Simulation summary

SnSSe (C2/m, #12), 2D form, 1L by PBEsol+D3(BJ) → calculated band gap 0.88 eV [observed: SnSSe (alloy, P-3m1): band gap = 1.59 eV (nanostructure, diffuse reflectance)]
FePd (iron palladium) (P63/mmc, #194), (10-10) surface, 4.6 Å thick film by PBEsol → magnetic moment 1.65 μB/atom
TaAsP (Cm, #8) by PBEsol → volume 16.7 Å³/atom
tetragonal NiZn by WC (remark: doubtful: it includes the strain energy of another functional's geometry) → formation energy -0.27 eV/atom
WMoB4 (P-6m2) by PBE → density of states within about 0.4 eV of the Fermi level 0.275 states/eV per atom
(11-20)-oriented MgCd2Te3 surface (P3m1, #156), 4.7 Å thick film by HSE06@PBE → ionization potential 6.04 eV
GeSnSi2O8 (P3) by PBE+D3 (remark: doubtful: it includes the strain energy of another functional's geometry) → energy of mixing from GeSi3O8 and GeSn3O8 in the P3 structure 2.971 meV/atom
In3GaSe2S2 (P3m1, #156), Sn-for-In substitution (next to 1 In and 3 S), 1 of 12 replaced by HSE03 (remark: doubtful) → net spin moment of the cell 0.496 μB, largest spin moment on one atom 0.056 μB
VCrP2Se8 (C2, #5), 2D form, 2-layer-thick film by rVV10 → work function 5.16 eV
Cd3HgMgSe5 (Cm, #8) by r²SCAN → volume 28.4 Å³/atom
Y2AlIn5 (I4/mmm) by PET-MAD-S 1.6 (machine-learned potential) → shear modulus (Hill average) 31.95 GPa, Young's modulus (Hill average) 80.92 GPa, highest zone-centre vibration of the computed cell 213.6 cm⁻¹, energy of mixing from YAl3 and YIn3 in the Pm-3m structure 22.68 meV/atom, Poisson's ratio (Hill average) 0.266, longitudinal speed of sound in a polycrystal 3.824 km/s
InGaAlP3 (Cm, #8) by PET-OMat-S (machine-learned potential) → elastic Debye temperature 386.8 K